| formula | symmetry | system | experiment | method | volume [A^3/atom] |
|---|---|---|---|---|---|
| CsIrTe2 | No. 166 | +0.75% strain applied along the [0001] axis | - | DFT-PBEsol | 30.0 |
| Li4SrSb2 | R-3m | - | - | PET-OMAD-S (machine-learned potential) | 22.4 |
| InCdGaF6 | P312 | - | - | DFT-PBEsol | 16.9 |
| Al4NP3 | No. 38 | pressurized to 4 GPa | - | MACE-MPA-0 (machine-learned potential) | 17.1 |
| VRh | No. 10 | (001) biaxial strain, ε = +1% | unstrained VRh (P4/mmm): volume = 13.58 Å³/atom (diffraction) | DFT-PBEsol | 13.3 |
| scheelite-type YVO4 | - | - | YVO4 (I41/amd): volume = 13.28 Å³/atom (diffraction) | DFT (LDA) | 11.3 |
| atokite (Pd3Sn) | - | - | volume = 15.71 Å³/atom (diffraction) | revTPSS | 15.7 |
| V2WGe2Si4 | C222 | - | - | DFT-r2SCAN | 13.4 |
| Sb4Al4NAs7 | No. 160 | - | - | DFT-PBEsol | 25.0 |
| Rb2ZnSnTe4 | No. 121 | - | - | DFT-HSE06 | 36.4 |
| K2PtBr4 | P4/mmm | - | - | PET-MAD-S 1.6 (machine-learned potential) | 33.6 |
| Hf2WPd | No. 123 | +3% strain applied along the [110] axis | - | PET-OMat-S (machine-learned potential) | 18.6 |
| ordered Ga0.5Al0.5Sb | No. 115 | - | - | DFT-r2SCAN | 29.2 |
| ordered YFe2Si1.5Ge0.5 | No. 38 | - | - | DFT-r2SCAN | 15.0 |
| CsRbCaBrI3 | No. 44 | - | - | MS-B86bl | 51.8 |
| SrMg2InAl | No. 107 | - | - | DFT-PBEsol | 26.2 |